Computed values

HSE06@PBE predicts that a two-dimensional crystal of 2H epsilon-gallium monoselenide (2 layers) has a calculated electronic band gap of 2.22 eV. When GaSe (monolayer, P-6m2) is measured, the band gap is 3.5 eV (monolayer, film, scanning tunnelling spectroscopy).